With DFT (PBEsol), we obtain for substitutional Ta on the Sr site in Ba₂SrGe₆ (Immm) (1 of 4 replaced) a density of states within about 0.4 eV of the Fermi level of 0.315 states/eV per atom. With r2SCAN meta-GGA, we obtain for a (110)-oriented slab of Sr₄Ca₃ (film thickness ~10 Å, {110}-oriented with respect to the parent cubic axes) a work function of 2.6 eV. With DFT (PBEsol), we obtain for a neutral Sb-on-Y antisite in YNi₄Sb₂ (P4₂/mnm) (28-atom supercell) a density of states within about 0.4 eV of the Fermi level of 0.767 states/eV per atom. With r2SCAN meta-GGA, we obtain for a neutral Pb vacancy in PbCd3S4 (Pm) (32-atom cell, from the pure elements) a formation energy of 2.2 eV. With DFT-LDA, we obtain for the (0001) surface of Fe₄CoAl₂ (R3̄m) (11.5 Å thick) (remark: doubtful: it includes the strain energy of another functional's geometry) a surface energy of 3.4 J/m². With BEEF-vdW, we obtain for Se substituting for P in BaMnP (P4/nmm) (1 in 8) a density of states within about 0.4 eV of the Fermi level of 0.726 states/eV per atom, a spin polarisation near the Fermi level of -20.53 %, a net spin moment of the cell of 11.68 μB and a largest spin moment on one atom of 1.665 μB. With HSE06 hybrid DFT, we obtain for SrCa3Zn2 (P4mm) a density of states within about 0.4 eV of the Fermi level of 0.688 states/eV per atom. With HSE06 hybrid DFT, we obtain for the neutral H interstitial in TaVRh₆ (P4/mmm) (32 atoms per supercell, pure elements as reference) (remark: doubtful: it includes the strain energy of another functional's geometry) a formation energy of 0.1 eV. Calculations on Zr₂Ti₆Si₇Ge (Cm) with HSE06 hybrid DFT yield a density of states within about 0.4 eV of the Fermi level of 0.266 states/eV per atom. With HSE06 hybrid DFT, we obtain for substitutional Sn on the Ge site in Cs₂GeSb₂ (C2/c) (1 of 6 replaced) a computed widest gap near the Fermi level of 1.073 eV and a computed gap between filled and empty levels of 1.073 eV. Calculations on substitutional In on the Cd site in CdZn₃SeTe₃ (R3m) (1 of 4 replaced) with PET-MAD-S 1.6 (machine-learned potential) yield a substitution energy of 0.6 eV. Calculations on a (110) film of Ti5In4 (about 7 Å thick, with Sn for the outermost In) with SCAN+rVV10 yield a density of states within about 0.2 eV of the Fermi level of 1.023 states/eV per atom. Calculations on HgTl₂SnI₄ (C2/m) with DFT (PBEsol) yield a volume of 37 Å³ per atom. Calculations on the (112̄0) surface of HfTaVC₂ (R3m) (7.8 Å thick) with DFT (PBEsol) yield a surface energy of 3.3 J/m². Calculations on the (110) surface of RhCo₂Al₃ (P4/mmm) (8.2 Å thick) with r2SCAN meta-GGA yield a density of states within about 0.2 eV of the Fermi level of 0.306 states/eV per atom, a spin polarisation near the Fermi level of -25.16 % and a largest spin moment on one atom of 1.112 μB. Calculations on a (101) film of MoSi2 (about 12 Å thick) with WC yield a density of states within about 0.2 eV of the Fermi level of 0.442 states/eV per atom. With SOGGA11, we obtain for a neutral In monovacancy in InAlSb₂ (P4̄m2) (32 atoms per supercell, pure elements as reference) (remark: doubtful) a formation energy of 1.4 eV. With HSE06+D3(BJ), we obtain for a two-dimensional structure of zirconium tungstate (P3̄m1) (layer number N = 1) an electron affinity of 5.1 eV. Calculations on the (101̄1) surface of MgNi₆Ga₈ (R3̄) (11.2 Å thick) with HSE06 hybrid DFT yield a computed band gap of 0.0 eV. With SevenNet-l3i5 (machine-learned potential), we obtain for substitutional Cd on the Sn site in Y₆CoSn₂ (P31m) (1 of 6 replaced) a substitution energy of 1.2 eV. With rMS-RPBEl, we obtain for Ga₂S₂Te (C2/m) a density of states within about 0.4 eV of the Fermi level of 0.253 states/eV per atom. With PET-OMAD-S (machine-learned potential), we obtain for substitutional Ge on the Ga site (5-fold site) in SrAu₂Ga₂ (Cmme) (1 of 12 replaced) a substitution energy of 0.1 eV. Calculations on the (101̄1) surface of Nb₆Mn₇ (R3̄m) (8.2 Å thick) with BEEF-vdW yield a density of states within about 0.2 eV of the Fermi level of 1.305 states/eV per atom, a spin polarisation near the Fermi level of 5.42 % and a largest spin moment on one atom of 3.305 μB. Calculations on S substituting for As (site 3 of 3) in In6AlPAs6 (Imm2) (1 in 12) with r²SCAN+D4 yield a computed widest gap near the Fermi level of 0.331 eV and a computed gap between filled and empty levels of 0.000 eV. Calculations on the (11-20) surface of Na2TaVSe4 (P-6m2) (3.5 Å film) with HSE06 hybrid DFT yield a largest spin moment on one atom of 2.014 μB. With r²SCAN+SOC, we obtain for substitutional Sn on the Al site in tetragonal Pt₃Al (P4/mbm) (1 of 8 replaced) (remark: doubtful: it includes the strain energy of another functional's geometry) a substitution energy of 1.7 eV. Calculations on Ga substituting for Zn in La6Ru2Zn (C2/m) (1 in 4) with WC (remark: doubtful: it includes the strain energy of another functional's geometry) yield a substitution energy of -0.7 eV. With HSE06 hybrid DFT, we obtain for a neutral Al-on-In antisite in InGa₂AlAs₄ (I4̄) (32 atoms per supercell, pure elements as reference) (remark: doubtful: it includes the strain energy of another functional's geometry) a formation energy of -0.5 eV. Calculations on the (100) surface of LaScP (I4/mmm) (6.3 Å thick) with HSE06 hybrid DFT yield a density of states within about 0.2 eV of the Fermi level of 0.684 states/eV per atom. With DFT-LDA, we obtain for Ge substituting for Bi in a sheet of BiSb3S3Te3 (1 in 4) a work function of 5.3 eV. Calculations on a neutral Ga monovacancy (site 5 of 6) in Ga₆P₃As₂Sb (Cm) (36-atom supercell) with DFT (PBEsol) yield a computed widest gap near the Fermi level of 0.311 eV and a computed gap between filled and empty levels of 0.000 eV. With r2SCAN meta-GGA, we obtain for C49 titanium disilicide a lattice constant a of 3.529 Å, a lattice constant b of 13.53 Å and a lattice constant c of 3.565 Å. In experiments on TiSi2 (Cmcm), a = 3.55, b = 13.49, c = 3.55 Å (film, X-ray diffraction, on the paper's own axes).